{"formula": "Si9C7", "sg": "No. 156", "case": "at 4 GPa", "xc": "rSCAN", "theoretical band gap [eV]": 0.00}
{"formula": "Ti5In3", "sg": "Cmmm", "case": "on the lattice of Ti5Mg3", "xc": "r2SCAN+SOC", "theoretical band gap [eV]": 0.00}
{"formula": "B2 TiRu", "sg": "No. 221", "case": "ε_[111] = -0.75%, uniaxial", "measured": "unstrained TiRu (B2, Pm-3m): band gap 0 eV (a metal, no gap)", "xc": "HSE", "theoretical band gap [eV]": 0.00}
{"formula": "AgGa2PSe2", "sg": "No. 119", "case": "(001) biaxial strain, ε = +1%", "xc": "HSEsol", "theoretical band gap [eV]": 1.13}
{"formula": "Ga2Al5As4Sb3", "sg": "No. 160", "xc": "r²SCAN", "theoretical band gap [eV]": 0.15}
{"formula": "TiNb2Mn3", "sg": "No. 123", "case": "ε_[001] = +2.4%, uniaxial", "xc": "GGA-PBEsol", "theoretical band gap [eV]": 0.00}
{"formula": "Hf5Sb4", "sg": "I4/m", "case": "on the lattice of Hf5Bi4", "xc": "HSE", "theoretical band gap [eV]": 0.00}
{"formula": "GeSeTe", "case": "freestanding sheet, biaxial in-plane strain ε = +0.5%", "xc": "HSE12s", "theoretical band gap [eV]": 0.00}
{"formula": "chalcopyrite AgAlSe2", "sg": "No. 122", "case": "(001) plane strained biaxially by +1%, remaining dimensions unchanged", "measured": "unstrained AgAlSe2 (I-42d): band gap 2.5 eV", "xc": "DD-RSH-CAM", "theoretical band gap [eV]": 2.62}
{"formula": "HfPdFeGa", "sg": "No. 216", "xc": "optB88-vdW", "remark": "not the ground state", "theoretical band gap [eV]": 0.00}
{"formula": "Sr3Ni2O5", "sg": "No. 71", "xc": "r²SCAN", "theoretical band gap [eV]": 0.00}
{"formula": "CsRuO3", "sg": "No. 166", "case": "at the lattice parameters of RbRuO3", "xc": "PBEsol+DMFT", "theoretical band gap [eV]": 0.00}
{"formula": "AgAl3In2Se8", "sg": "P-4", "xc": "evGW0@r2SCAN", "theoretical band gap [eV]": 1.98}
{"formula": "VNi2Te6", "sg": "No. 12", "case": "at 6 GPa", "xc": "PBEsol+DMFT", "theoretical band gap [eV]": 0.00}
{"formula": "ZrSe3", "sg": "No. 11", "case": "(001) biaxial strain, ε = +3%", "measured": "unstrained ZrSe3 (ZrSe3 type, P21/m): optical gap 1.25 eV", "xc": "LAK", "theoretical band gap [eV]": 1.11}
{"formula": "MnRuCoGa", "sg": "No. 160", "case": "at the lattice parameters of MnRuIrGa", "xc": "r²SCAN", "remark": "doubtful", "theoretical band gap [eV]": 0.00}
{"formula": "CsGeSbI6", "sg": "No. 163", "xc": "GW (G0W0 from PBE)", "theoretical band gap [eV]": 3.55}
{"formula": "SiH4", "sg": "No. 15", "xc": "rev-vdW-DF2", "theoretical band gap [eV]": 5.87}
{"formula": "CrO", "sg": "No. 131", "case": "at the lattice parameters of CuO", "xc": "r2SCAN+rVV10", "theoretical band gap [eV]": 0.00}
{"formula": "CsMnOsO6", "sg": "No. 149", "xc": "MS-PBEl", "remark": "doubtful: the gap is so narrow that the bands may be crossed or inverted", "theoretical band gap [eV]": 0.10}
{"formula": "CsNaCd2Sb2", "sg": "No. 164", "xc": "PBEsol+D3(BJ)", "theoretical band gap [eV]": 0.00}
{"formula": "TiCoPtAl", "sg": "No. 51", "case": "ε_[010] = +0.75%, uniaxial", "xc": "r²SCAN", "theoretical band gap [eV]": 0.00}
{"formula": "alpha-HgS", "case": "[1-100]–[11-20] shear strain: +3%", "measured": "unstrained HgS (α (cinnabar, hexagonal), P3121): band gap 2.0 eV", "xc": "vdW-DF", "theoretical band gap [eV]": 0.68}
{"formula": "C2H6Mg", "sg": "No. 14", "xc": "revM11", "theoretical band gap [eV]": 8.89}
{"formula": "TlAuS2", "sg": "No. 63", "xc": "LDA", "theoretical band gap [eV]": 0.47}
{"formula": "ScP", "sg": "No. 187", "case": "ε_[11-20] = +1.5%, uniaxial", "measured": "unstrained ScP (Fm-3m): band gap 1.1 eV", "xc": "WC", "theoretical band gap [eV]": 0.00}
{"formula": "Fe7Mn", "sg": "No. 47", "xc": "PBEsol+SOC", "theoretical band gap [eV]": 0.00}
{"formula": "ordered Mg0.875Zn0.125", "sg": "No. 187", "case": "ε_[1-100] = -1%, uniaxial", "xc": "HSE12s", "theoretical band gap [eV]": 0.00}
{"formula": "ordered MgS0.25Se0.75", "sg": "No. 38", "case": "(001) biaxial strain, ε = +2.4%", "xc": "HSE", "theoretical band gap [eV]": 3.50}
{"formula": "Ho2CN2O2", "sg": "P-3m1", "xc": "CAM-B3LYP", "theoretical band gap [eV]": 7.97}
{"formula": "CoPdSi2", "sg": "No. 4", "xc": "WC", "theoretical band gap [eV]": 0.00}
{"formula": "cubic double perovskite Ba2YNbO6", "case": "ε_[111] = +1%, uniaxial", "measured": "unstrained Ba2YNbO6 (Fm-3m): band gap 3.8 eV (powder, diffuse reflectance)", "xc": "GGA-PBEsol", "theoretical band gap [eV]": 3.00}